crystal & space group & method & average volume per atom [Å³/atom] & experiment \\
\hline
A15 Nb3Al & Pm-3n & MS2 & 17.2 & - \\
rhombohedral antimony(III) telluride & R-3m & PBE & 34.4 & volume 31.97 Å³/atom (302 K, diffraction) \\